Formula; Space group; Case; Method; Volume per atom [Å³ per atom]; measured
rock-salt TiC; Fm-3m, No. 225; -; GFN1-xTB (tight binding); 10; volume 10.13 Å³/atom (diffraction)
Cl6 Cu1 K2 Sb1; Fm-3m, No. 225; -; r2SCAN; 27; -
Al1 O4 Ta1; P-4m2, No. 115; -; PBE; 10; Al1 O4 Ta1 (C2/m): volume 11.73 Å³/atom (diffraction)
α-quartz SiO2; P3221; -0.5% biaxial strain in the (0001) plane; PBEsol; 13; unstrained SiO2 (P3221): volume 12.55 Å³/atom (diffraction)
C3 Sn2; R3m, No. 160; -; PET-MAD-S 1.6 (machine-learned potential); 14; -
ordered InP0.5As0.5; P-4m2, No. 115; -1% equibiaxial strain in (110); PET-OMAD-S (machine-learned potential); 27; -
ordered Ba0.5Ca0.5ZrO3; P4/mmm, No. 123; at 10 GPa; rigid-ion Morse (force field); 14; -
ordered In0.5Al0.25Ga0.25As; P3m1, No. 156; at 6 GPa; PBEsol; 23; -
ordered In1.5Al0.5O3; R3, No. 146; +0.5% equibiaxial strain in (11-20); MACE-MPA-0 (machine-learned potential); 12; -
FeAlO3; R32; at 4 GPa; rigid-ion Morse (force field); 9; FeAlO3 (Pna21) at ambient pressure: volume 9.85 Å³/atom (298 K, diffraction)
ordered Hf0.5Zr0.5SiO4; I-4, No. 82; -; PBEsol; 10; -
ordered Hg0.5Mg0.5Se0.5Te0.5; R3m, No. 160; -; LDA; 29; -
Al2 Ca1 Hf1 O6; P4/mmm, No. 123; -; r2SCAN; 10; -
InGa5PAs5; Cm; +3% biaxial strain in the (010) plane; MACE-MPA-0+D3(BJ) (machine-learned potential); 24; -
chalcopyrite ZnSnSb2; -; -; SevenNet-0 (machine-learned potential); 33; -
Li2IrZn; F-43m; -; rev-vdW-DF2; 13; -
ScAuGe; P63mc; at 15 GPa; TPSS; 17; ScAuGe (P63mc) at ambient pressure: volume 18.34 Å³/atom (diffraction)
Mo1 O5 Zr1; Pm, No. 6; -; PET-MAD-S 1.6 (machine-learned potential); 14; -
ordered Al0.5InGa0.5O3; R3, No. 146; -; PBE; 11; -
eta-Cu2In; P6_3/mmc, No. 194; -; r2SCAN; 15; -
ordered Al0.25Ga0.75Te0.375Se0.375S0.25; Pm, No. 6; at 1.5 GPa; MACE-MPA-0+D3(BJ) (machine-learned potential); 25; -
Al12 Nb1; Im-3, No. 204; -; PBEsol; 17; -
Pb2 Se3 Zn1; P-3m1, No. 164; -; PET-MAD-S 1.6 (machine-learned potential); 26; -
Al5 Cu1 Mo1 W1; P4/mmm, No. 123; -1.6% equibiaxial strain in (001); PW91; 14; -
ordered Hf0.25Ti0.75O2; C2/m, No. 12; -; GFN1-xTB (tight binding); 10; -
Fe1 Ga1 Na4 O5; Cmcm, No. 63; -; PBE+U; 13; -
ordered W0.5Mo0.5STe; P-6m2, No. 187; at 4 GPa; PBE+D3(BJ); 19; -
C1 Si1 Sn1 Ta1; Pmm2, No. 25; -; PBE; 17; -
Ba1 O2 S1 Sn1; P4/mmm, No. 123; -; SevenNet-l3i5 (machine-learned potential); 18; -
N1 Nb1; P6_3mc, No. 186; -; PBEsol; 13; N1 Nb1 (Fm-3m): volume 10.47 Å³/atom (diffraction)
ordered Ge0.25Si0.75O2; P3, No. 143; -; r2SCAN; 16; -
Al1 In1 Mg1 O4; Imma, No. 74; -0.75% equibiaxial strain in (001); MACE-MPA-0 (machine-learned potential); 11; -